Calculated properties

Compound	Space group	System	Method	Remark	Result	measured
rhombohedral Zr3Sn3N8	R-3m, #166	neutral zirconium vacancy defect (6-fold site), supercell size: 28 atoms	PBE0	-	calculated widest gap near the Fermi level 1.678 eV; calculated gap between filled and empty levels 0.000 eV; net spin moment of the cell 4 μB; largest spin moment on one atom 0.428 μB	-
rhombohedral Li4Cl3Br	R-3m, #166	-	r2SCAN0	-	calculated widest gap near the Fermi level 7.528 eV; calculated gap between filled and empty levels 7.528 eV	-
rhombohedral ScInAl2S6	R3, #146	-	DFT-HSE06	-	calculated widest gap near the Fermi level 2.974 eV; calculated gap between filled and empty levels 2.974 eV	-
cubic perovskite CsCaCl3	Pm-3m	Cd substituting for Ca, 1 in 7	vdW-DF-cx	-	calculated widest gap near the Fermi level 4.984 eV; calculated gap between filled and empty levels 4.984 eV	-
rhombohedral In2GaAlO6	R3, #146	neutral indium on the aluminum site, supercell size: 40 atoms	PBE+D3	-	calculated widest gap near the Fermi level 2.178 eV; calculated gap between filled and empty levels 2.178 eV	-
hexagonal PbFCl	P6_3/mmc, #194	oxygen-for-fluorine substitution, doped with 25% oxygen	PBEsol0	doubtful: the moment doesn't fit the electron count, so bands are partly filled on this k-mesh	calculated widest gap near the Fermi level 1.837 eV; calculated gap between filled and empty levels 0.000 eV; net spin moment of the cell 0.890 μB; largest spin moment on one atom 0.662 μB	undoped PbFCl (P4/nmm): band gap = 5.2 eV (single crystal, reflection spectroscopy)
tetragonal NaS2 (sodium tetrasulfide)	I-42d, #122	-	HSE06@PBE	-	calculated widest gap near the Fermi level 3.073 eV; calculated gap between filled and empty levels 3.073 eV	-
hexagonal GaAl2N3	P6_3mc, #186	neutral nitrogen vacancy defect (next to 1 Al and 3 Ga), supercell size: 48 atoms	DFT-HSE06	-	calculated widest gap near the Fermi level 2.159 eV; calculated gap between filled and empty levels 0.000 eV	GaAl2N3 (alloy, P63mc): band gap = 4.87 eV (film, optical transmittance and reflectance)
monoclinic Cd2ZnTe3	Cm, #8	silver-for-zinc substitution, substitution level 1/5	DFT-PBEsol	-	calculated widest gap near the Fermi level 0.717 eV; calculated gap between filled and empty levels 0.000 eV	-
monoclinic ZnS (zinc sulfide)	Cm, #8	cadmium-for-zinc substitution (site 3 of 6), substitution level 1/18	HSE06@PBE	-	calculated widest gap near the Fermi level 3.048 eV; calculated gap between filled and empty levels 3.048 eV	undoped ZnS (β (cubic)): band gap = 3.6 eV (direct)
rhombohedral Ge3Si3N8	R-3m, #166	neutral germanium on the silicon site (4-fold site), supercell size: 28 atoms	HSE06@PBE	-	calculated widest gap near the Fermi level 3.156 eV; calculated gap between filled and empty levels 3.156 eV	-
trigonal Hf3Zr2S3Se7	P3m1, #156	neutral selenium on the sulfur site (site 3 of 3), supercell size: 45 atoms	r2SCAN+D3(BJ)	-	calculated widest gap near the Fermi level 0.556 eV; calculated gap between filled and empty levels 0.556 eV	-
monoclinic InGaAl2Sb4	Pm, #6	neutral antimony on the gallium site, supercell size: 32 atoms	HSE06@PBE	-	calculated widest gap near the Fermi level 0.423 eV; calculated gap between filled and empty levels 0.423 eV	-
monoclinic Li4Cd2SiGeO8	Pm, #6	neutral cadmium vacancy defect (site 1 of 2), supercell size: 32 atoms	HSEsol	-	calculated widest gap near the Fermi level 3.208 eV; calculated gap between filled and empty levels 0.525 eV; net spin moment of the cell 2 μB; largest spin moment on one atom 0.456 μB	-
monoclinic MgZn2O3	Cm, #8	-	vdW-DF-cx+U	-	calculated widest gap near the Fermi level 1.979 eV; calculated gap between filled and empty levels 1.979 eV	MgZn2O3 (alloy, P63mc): band gap = 3.99 eV (film, optical transmission)
monoclinic SnSi7C8	Pm, #6	neutral silicon vacancy defect (site 7 of 7), supercell size: 32 atoms	DFT-HSE06	doubtful	calculated widest gap near the Fermi level 0.838 eV	-